DFT results

According to BEEF-vdW, AlAs has a formation energy of -0.5 eV per atom. Experiment gives it a formation enthalpy of -27.8 kcal/mol (298 K).
At the vdW-DF-cx level, β-SrCN2 shows a formation energy of -0.9 eV per atom. In the lab, SrCN2 (phase not stated) shows a formation enthalpy of -72.5 kcal/mol (298 K).
At the PBE+D3 level, cubic ErPdBi (F-43m) shows a bulk modulus of 90 GPa.
According to revTPSS, trigonal BiTeI (P3m1) has a volume of 40 Å³ per atom.
According to BLYP, scheelite-type BaMoO4 (remark: the highest of several in any direction) has a LO phonon at Γ of 863 cm⁻¹.
According to HSE06, rhombohedral CrF3 (R-3c) has a calculated band gap of 5.2 eV.
According to vdW-DF3-opt2, CsCl-type CsAu (Pm-3m) has a lattice constant a of 4.214 Å. When it is measured, a = 4.258 Å (293 K, diffraction).
At the PBEsol level, Y3Ga5O12 (Ia-3d) shows a volume of 12 Å³ per atom. Measurements on it find a volume of 11.55 Å³/atom (diffraction).
According to HSE06+D3, on the crystal relaxed again in that, rhombohedral Bi (R-3m) (remark: relaxed again to a volume 8% smaller than its ground state's) has an elastic constant C33 of 53.7 GPa, an elastic constant C44 of 30.6 GPa and an elastic constant C66 of 35.5 GPa. When Bi (R-3m) is measured, the C33 is 37 GPa (trigonal, single crystal, 298 K), the C44 is 11.2 GPa (trigonal, single crystal, 298 K, adiabatic) and the C66 is 19.4 GPa (at 290 K, by ultrasonic pulse echo overlap, on a single crystal).
According to PET-OMat, harmonic, on a structure that the potential relaxed and DFT didn't, monoclinic GaTe (C2/m) (remark: without LO-TO splitting) has a highest zone-center phonon of 268 cm⁻¹. When it is measured, the highest zone-centre phonon is 283 cm⁻¹ (monoclinic layered, single crystal, 300 K, micro-Raman).
At the RPBE level, C-type Sc2O3 shows a bulk modulus of 155 GPa. Experimentally, it has a bulk modulus of 188 GPa (isothermal).
According to PBE0, CaCl2-type CaBr2 (Pnnm) has a formation energy of -2.2 eV per atom. In the lab, it shows a formation enthalpy of -682.8 kJ/mol.